Computed values

We ran r2SCAN+U on rhombohedral TaCuO3 (R-3c) and found that its V/N is 11.1 Å³ per atom. When chalcopyrite InLiTe2 (I-42d) is calculated with DFT-HSE06, the V/N is 33.1 Å³ per atom. When CsNbSBr4 (C2) is calculated with r2SCAN+rVV10, the V/N is 32.2 Å³ per atom. We ran DFT-r2SCAN on tetragonal MnCu4Se4 (I-42m) and found that its V/N is 19.4 Å³ per atom. We ran DFT-r2SCAN on monoclinic ZrMgY2O6 (P21/c) and found that its V/N is 12.2 Å³ per atom. We ran DFT-r2SCAN on tetragonal Pd3Pr2P4 (P-4m2) and found that its V/N is 18.6 Å³ per atom. We ran DFT-r2SCAN on monoclinic Sc6As5Te (C2/m) and found that its V/N is 21.3 Å³ per atom. We ran DFT-r2SCAN on monoclinic Zr2InTe4 (P2/m) and found that its V/N is 34.1 Å³ per atom. When orthorhombic Ni3Sb (Pmmn) is calculated with DFT-r2SCAN, the V/N is 12.5 Å³ per atom. Experiment gives it a volume of 13.02 Å³/atom (diffraction). When monoclinic Ba(BrO3)2·H2O (C2/c) is calculated with DFT-r2SCAN, the V/N is 14.4 Å³ per atom. We ran DFT-r2SCAN on tetragonal Ir5Ru4 (I4/mmm) and found that its V/N is 13.9 Å³ per atom. We ran DFT-HSE06 on cubic Zn2Sb2O7 (Fd-3m) and found that its V/N is 11.6 Å³ per atom. When wurtzite LiBr is calculated with r2SCANh, the V/N is 25.0 Å³ per atom. Measurements on LiBr (Fm-3m) find a volume of 20.81 Å³/atom (diffraction). We ran DFT-r2SCAN on trigonal Pb2Ag3K2O6 (P-31m) and found that its V/N is 16.9 Å³ per atom. When cubic Rh3Mn (Pm-3m) is calculated with DFT-r2SCAN, the V/N is 13.7 Å³ per atom. We ran r2SCAN+rVV10 on orthorhombic NbLiRb2Se4 (Fddd) and found that its V/N is 31.6 Å³ per atom.